| Crystal | Space group | Case | Method | Remark | Result | measured |
|---|---|---|---|---|---|---|
| Ru4NbTaTi2 | P4/mmm | 2/2 superlattice | GGA-PBEsol | - | DOS within ~0.4 eV of E_F 0.715 states/eV per atom | - |
| Sn2Ni2Cu3Ag | Pmm2 | - | DFT-LDA | - | DOS within ~0.4 eV of E_F 0.479 states/eV per atom | - |
| Si6GeCSn4 | P-4m2 | 1/1 superlattice | GGA-PBE | - | DOS within ~0.4 eV of E_F 0.212 states/eV per atom | - |
| NiPdPtFe | Pmmm | - | r2SCAN+rVV10 | - | DOS within ~0.4 eV of E_F 0.629 states/eV per atom; spin polarization ratio near the Fermi energy -58.36 %; highest spin moment of any atom 3.496 μ_B | - |
| ScLuLa6 | Pmm2 | 2/2 superlattice | GGA-PBEsol | - | DOS within ~0.4 eV of E_F 1.608 states/eV per atom | - |
| Ti2SiGe | Pmmm | - | r²SCAN | - | DOS within ~0.4 eV of E_F 0.571 states/eV per atom | - |
| MnSb | P63/mmc | - | GGA-PBEsol | - | DOS within ~0.4 eV of E_F 0.822 states/eV per atom; spin polarization ratio near the Fermi energy -31.01 %; highest spin moment of any atom 2.877 μ_B | ordered moment 3.3 μB (NiAs type, powder, for Mn, 293 K, magnetic form factor extrapolated to zero scattering vector, neutron diffraction) |
| AgCo | P-6m2 | - | GGA-PBE | - | DOS within ~0.4 eV of E_F 1.060 states/eV per atom; spin polarization ratio near the Fermi energy -71.81 %; highest spin moment of any atom 1.830 μ_B | - |
| B2 FeCr | - | 1/1 superlattice | r²SCAN | doubtful | DOS within ~0.4 eV of E_F 0.597 states/eV per atom; spin polarization ratio near the Fermi energy 44.77 %; highest spin moment of any atom 2.901 μ_B | - |
| FeSrO2 | P4/mmm | - | revPBE | - | DOS within ~0.4 eV of E_F 0.462 states/eV per atom; spin polarization ratio near the Fermi energy -61.40 %; highest spin moment of any atom 2.757 μ_B | ordered moment 3.6 μB (for Fe, 10 K, neutron powder diffraction) |
| CoCuIn | P3m1 | - | GGA-PBEsol | - | DOS within ~0.4 eV of E_F 1.011 states/eV per atom; spin polarization ratio near the Fermi energy -60.63 %; highest spin moment of any atom 1.479 μ_B | - |
| ZrNbCN | Pmm2 | 2 + 2 superlattice | GGA-PBE | - | DOS within ~0.4 eV of E_F 0.350 states/eV per atom | - |
| NbTaC2 | P-3m1 | - | r²SCAN | - | DOS within ~0.4 eV of E_F 0.369 states/eV per atom | - |
| α-titanium | P63/mmc | - | GGA-PBE | doubtful: the average over energy may be far from the value at the Fermi level itself, and can even change the other way | DOS within ~0.4 eV of E_F 1.262 states/eV per atom | - |
| NbSiC2 | P63mc | - | PW91 | - | DOS within ~0.4 eV of E_F 0.399 states/eV per atom | - |
| infinite-layer CoCaO2 | P4/mmm | - | BLYP | - | DOS within ~0.4 eV of E_F 0.715 states/eV per atom; spin polarization ratio near the Fermi energy -75.25 %; highest spin moment of any atom 1.793 μ_B | - |